vdW-DF-C09 run on Co2Pt3Pd2 (No. 12), (010)-layered antiferromagnetic order finished: net spin moment = 0.00 μB/atom
mTASK run on chalcopyrite CdSnAs2 (No. 122) finished: strong-absorption onset (α = 10 μm⁻¹) = 1.841 eV, reflectance (589 nm) = 35.67 %, n(589 nm) = 3.763, extinction coefficient at 589 nm = 0.843, n(193 nm) = 1.741, extinction coefficient at 193 nm = 2.256 [measured: refractive index = 3.7 (experimental value quoted from a compilation)]
HSE12+SOC run on Ca2MgAu4Ga3 (No. 115) finished: density of electronic states g(E) within roughly 0.2 eV on either side of the Fermi level = 0.335 states/eV per atom
DFT-HSE06 run on LaCmBr3Cl3 (No. 174), +3% uniaxial deformation along [11-20] finished: net spin moment = 0.88 μB/atom
optPBE-vdW run on In4NP2Sb (No. 6) finished: density of electronic states g(E) within roughly 0.2 eV on either side of the Fermi level = 0.187 states/eV per atom
DFT-r2SCAN run on TaCuAgAl (No. 216) (remark: doubtful) finished: density of electronic states g(E) within roughly 0.2 eV on either side of the Fermi level = 0.617 states/eV per atom, ⟨v_F⟩ = 3.608 10⁵ m/s
DFT-PBEsol run on Nb2Mn3Mo (No. 166) finished: frequency of the lowest Γ-point optical mode (negative values denote imaginary frequencies) = 134.4 cm^-1
HSE12s run on Heusler ScCo2Sn finished: density of electronic states g(E) within roughly 0.4 eV on either side of the Fermi level = 0.392 states/eV per atom, spin polarisation near the Fermi level = -54.26 %, largest local spin magnetic moment μ_spin = 1.825 μB [measured: ordered moment = 0.55 μB (for Co, magnetization at 5 K)]
DFT-r2SCAN run on CuIr7 (No. 225), under biaxial strain of -2% in the (001) plane finished: energy relative to the unstrained structure = 18.26 meV atom⁻¹, mean biaxial stress (tension positive) = -10.97 GPa
MS-PBEl run on Al2FeCu2 (No. 139) finished: density of electronic states g(E) within roughly 0.2 eV on either side of the Fermi level = 0.303 states/eV per atom
DFT-PBEsol run on ordered CdS0.25Se0.5Te0.25 (No. 121) finished: frequency of the lowest Γ-point optical mode (negative values denote imaginary frequencies) = 40.52 cm^-1
DFT-r2SCAN run on A15 V3Pd (Pm-3n) finished: E_f = -0.15 eV atom⁻¹